At the DFT-r2SCAN level, NaIrS2 (R3m) shows a calculated Eg of 1.22 eV. When unstrained Zr2Al (phase not stated) is measured, the band gap is 0 eV (metallic, no gap). According to DFT (LDA), Zr2Al (I4/mcm) (+3% uniaxial strain along [100]) has a calculated Eg of 0.00 eV. According to DFT-PBEsol, TiNbMn4 (F-43m) has a calculated Eg of 0.00 eV. At the DFT-HSE06 level, Ru4PtAl5 (P4/mmm) shows a calculated Eg of 0.00 eV. According to DFT-HSE06, zinc metasilicate (ZnSiO3) (Pm-3m) has a calculated Eg of 1.51 eV. Experimentally, LiMgP (F-43m) has a band gap of 2.3 eV (cubic MgAgAs type (C1b, half-Heusler), powder, 300 K, UV-Vis diffuse reflectance). According to DFT-HSE06, half-Heusler LiMgP (F-43m) has a calculated Eg of 2.17 eV. At the DFT-HSE06 level, MgCd4O5 (I-4) (-0.75% uniaxial strain along [001]) shows a calculated Eg of 1.63 eV. At the DD-PBE0 level, Si2SeO3 (C2) shows a calculated Eg of 6.48 eV.